Calculated properties

Within r2SCAN, CaLa<sub>8</sub>Hf<sub>15</sub>Ir<sub>16</sub> (P-4m2) is found to have a mean atomic volume of 23 Å³/atom.
SrSi<sub>7</sub>N<sub>10</sub> (Pc) was studied in PBE0, where its mean atomic volume equals 12 Å³/atom.
Within r2SCAN, Ti<sub>2</sub>VRh<sub>5</sub> (Pbam) is found to have a mean atomic volume of 14 Å³/atom.
Measurements on Bi5Cu4S10 (C2/m) find a volume of 22.17 Å³/atom (diffraction). Within r2SCAN, Bi<sub>5</sub>Cu<sub>4</sub>S<sub>10</sub> (C2/m) is found to have a mean atomic volume of 22 Å³/atom.
Ti<sub>4</sub>ZnN<sub>2</sub> (Cmcm) was studied in r2SCAN, where its mean atomic volume equals 12 Å³/atom.
Within r2SCAN+rVV10, NbPtTe<sub>5</sub> (Cmcm) is found to have a mean atomic volume of 28 Å³/atom.
Mo31O45(SO3) (R3) was studied in r2SCAN+U, where its mean atomic volume equals 12 Å³/atom.
Within r2SCAN, LaAl (Cmcm) is found to have a mean atomic volume of 27 Å³/atom.